First-principles data

When MgSiAs2 (I-42d) is measured, the band gap is 1.83 eV. We ran HSE06@PBE on MgSiAs2 in Pna2_1 and found that its computed energy band gap is 2.00 eV.
We ran revPBE on a 2D form of Pt3Te2 and found that its computed energy band gap is 0.00 eV.
We ran revPBE on Pb2ZrSnO6 in Pmm2 and found that its enthalpy of formation is -1.77 eV per atom.
When Tl2TaNbO6 in P4/mmm (ε_[110] = +2%, uniaxial) is calculated with LDA (remark: doubtful: it includes the strain energy of another functional's geometry), the E_strained − E_unstrained is 6.993 meV atom⁻¹.
We ran GGA-PBEsol on Sc2O3 in R-3c (at 4 gigapascals) and found that its ΔV/V is -2.070 %.
When Fe2Co2MnNi in P4/mmm is calculated with AM05, the computed energy band gap is 0.00 eV.
When Ba2CoCuO6 in P-3m1 is calculated with GGA-PBEsol (remark: doubtful), the lattice parameter a is 5.621 Å, the lattice parameter c is 4.822 Å, the D_calc is 6.207 g/cm3, the avg. NN distance rNN is 2.062 Å, the shortest center-to-vertex distance in the Co coordination polyhedron is 1.867 Å and the largest Co–ligand distance in the first coordination shell is 1.867 Å.
We ran PET-OMAD-S (machine-learned potential) on TiMoGe2Si2 in C2 and found that its frequency of the lowest Γ-point optical mode (negative values denote imaginary frequencies) is 137.7 cm⁻¹.
When CaAl2 in I4/mmm (in the CaCd2 lattice) is calculated with AM05 (remark: doubtful), the mean density of states in a window of roughly ±0.2 eV centred on EF is 0.443 states/eV per atom.
We ran GGA-PBEsol on CdZnSSe in Pmm2 (at 1 gigapascals) (remark: doubtful) and found that its relative permittivity εr (electronic contribution, averaged over directions) is 7.038 and its n∞ (orientational average) is 2.653.
We ran optB86b-vdW on NbTi3O8 in C2/m (remark: doubtful) and found that its mean density of states in a window of roughly ±0.4 eV centred on EF is 0.355 states/eV per atom.
We ran PET-OMat-S+D3(BJ) (machine-learned potential) on YGa2InN4 in Pmm2 and found that its V/N is 11.6 A^3/atom.